Calculated properties

Compound  Space group  Method  Remark  Result  expt.
MnMgLi$_{5}$N$_{4}$  Pmmn, No. 59  r2SCANh  the magnetic order is undecided  maximum local magnetic moment 1.67 μB; net magnetization 0.00 T; energetic preference for ferromagnetism over the lowest-lying alternative ordering -0.2 meV per magnetic atom  -
VMg$_{3}$N$_{2}$Se$_{2}$  P2$_{1}$/m, No. 11  r2SCAN+rVV10  -  maximum local magnetic moment 0.67 μB; net magnetization 0.00 T; magnitude of the spin polarization at the Fermi level 0.00 %; energetic preference for ferromagnetism over the lowest-lying alternative ordering -21 meV per magnetic atom  -
Pt$_{3}$RhCo$_{4}$  R$\bar{3}$m, No. 166  r2SCAN  -  maximum local magnetic moment 2.14 μB; net magnetization 1.04 T; magnitude of the spin polarization at the Fermi level 56 %; energetic preference for ferromagnetism over the lowest-lying alternative ordering 110 meV per magnetic atom  -
TiAg$_{5}$S$_{4}$  P$\bar{1}$, No. 2  r2SCAN+rVV10  the magnetic order is undecided  maximum local magnetic moment 0.47 μB; net magnetization 0.03 T; magnitude of the spin polarization at the Fermi level 99 %; energetic preference for ferromagnetism over the lowest-lying alternative ordering 0.0 meV per magnetic atom  -
TiNi$_{2}$Si$_{2}$Bi  Pm, No. 6  r2SCAN  the magnetic order is undecided  maximum local magnetic moment 0.22 μB; net magnetization 0.00 T; magnitude of the spin polarization at the Fermi level 1 %; energetic preference for ferromagnetism over the lowest-lying alternative ordering 0.0 meV per magnetic atom  -
CuSrF$_{4}$  Pnma, No. 62  r2SCAN  -  maximum local magnetic moment 0.73 μB; net magnetization 0.00 T; energetic preference for ferromagnetism over the lowest-lying alternative ordering -18 meV per magnetic atom  -
FeSb$_{3}$O$_{6}$  Pc, No. 7  r2SCAN+U+rVV10  -  maximum local magnetic moment 3.84 μB; net magnetization 0.00 T; energetic preference for ferromagnetism over the lowest-lying alternative ordering -253 meV per magnetic atom  -
RuTiTeO$_{7}$  C222$_{1}$, No. 20  r2SCAN+rVV10  -  maximum local magnetic moment 0.98 μB; net magnetization 0.00 T; energetic preference for ferromagnetism over the lowest-lying alternative ordering -192.4 meV per magnetic atom  -
CrMoF7  P-1  r2SCAN+U  -  maximum local magnetic moment 2.40 μB; net magnetization 0.00 T; energetic preference for ferromagnetism over the lowest-lying alternative ordering -7 meV per magnetic atom  -
FeV2O5  P-1  r2SCAN+U  -  maximum local magnetic moment 3.45 μB; net magnetization 0.24 T; energetic preference for ferromagnetism over the lowest-lying alternative ordering -9 meV per magnetic atom  -
ScCa$_{3}$  P4/mmm, No. 123  r2SCAN  -  maximum local magnetic moment 0.95 μB; net magnetization 0.00 T; magnitude of the spin polarization at the Fermi level 0.00 %; energetic preference for ferromagnetism over the lowest-lying alternative ordering -96 meV per magnetic atom  -
TiW6Fe  R-3m  r2SCAN  -  maximum local magnetic moment 2.57 μB; net magnetization 0.18 T; magnitude of the spin polarization at the Fermi level 21 %; energetic preference for ferromagnetism over the lowest-lying alternative ordering 95 meV per magnetic atom  -
ZnCuMnP$_{2}$  C2/m, No. 12  r2SCAN+rVV10  -  maximum local magnetic moment 3.54 μB; net magnetization 0.00 T; magnitude of the spin polarization at the Fermi level 0.00 %; energetic preference for ferromagnetism over the lowest-lying alternative ordering -85 meV per magnetic atom  -
CoNi3Pt2  P4/mmm  r2SCAN  -  maximum local magnetic moment 2.10 μB; net magnetization 0.81 T; magnitude of the spin polarization at the Fermi level 65 %; energetic preference for ferromagnetism over the lowest-lying alternative ordering 19 meV per magnetic atom  -
Bi2NiO5  P-1  r2SCAN+U+rVV10  the magnetic order is undecided  maximum local magnetic moment 1.67 μB; net magnetization 0.06 T; energetic preference for ferromagnetism over the lowest-lying alternative ordering -55 meV per magnetic atom  -
FeAlGe  P4/nmm  r2SCAN  -  maximum local magnetic moment 1.62 μB; net magnetization 0.00 T; magnitude of the spin polarization at the Fermi level 0.00 %; energetic preference for ferromagnetism over the lowest-lying alternative ordering -48 meV per magnetic atom  -
HfMo2O5  C2/c  r2SCAN  the magnetic order is undecided  maximum local magnetic moment 0.75 μB; net magnetization 0.00 T; magnitude of the spin polarization at the Fermi level 0.00 %  -
Ba$_{3}$B$_{2}$  I4/mmm, No. 139  r2SCAN  the magnetic order is undecided  maximum local magnetic moment 0.07 μB; net magnetization 0.01 T; magnitude of the spin polarization at the Fermi level 51 %  -
AlGaNi$_{2}$S$_{5}$  Pmma, No. 51  r2SCAN+rVV10  -  maximum local magnetic moment 1.33 μB; net magnetization 0.00 T; energetic preference for ferromagnetism over the lowest-lying alternative ordering -158 meV per magnetic atom  -
Gd$_{3}$Tl$_{5}$O$_{12}$  R$\bar{3}$, No. 148  r2SCAN  the magnetic order is undecided  maximum local magnetic moment 6.85 μB; net magnetization 0.00 T; energetic preference for ferromagnetism over the lowest-lying alternative ordering -2 meV per magnetic atom  -
BaCr2As2  I4/mmm  r2SCAN  -  maximum local magnetic moment 3.17 μB; net magnetization 0.00 T; magnitude of the spin polarization at the Fermi level 0.00 %; energetic preference for ferromagnetism over the lowest-lying alternative ordering -134 meV per magnetic atom  ordered moment = 1.88 μB (ThCr2Si2 type tetragonal, for Cr, 2 K, powder neutron diffraction)
Zn3CoTe5  Pmma  r2SCAN+rVV10  -  maximum local magnetic moment 1.34 μB; net magnetization 0.05 T; magnitude of the spin polarization at the Fermi level 86 %; energetic preference for ferromagnetism over the lowest-lying alternative ordering 18 meV per magnetic atom  -
Hf$_{2}$CoLaN$_{4}$  P2/c, No. 13  r2SCAN  -  maximum local magnetic moment 2.01 μB; net magnetization 0.00 T; energetic preference for ferromagnetism over the lowest-lying alternative ordering -29 meV per magnetic atom  -
PdCr$_{3}$  Cmmm, No. 65  r2SCAN  -  maximum local magnetic moment 3.04 μB; net magnetization 0.00 T; magnitude of the spin polarization at the Fermi level 0.00 %  -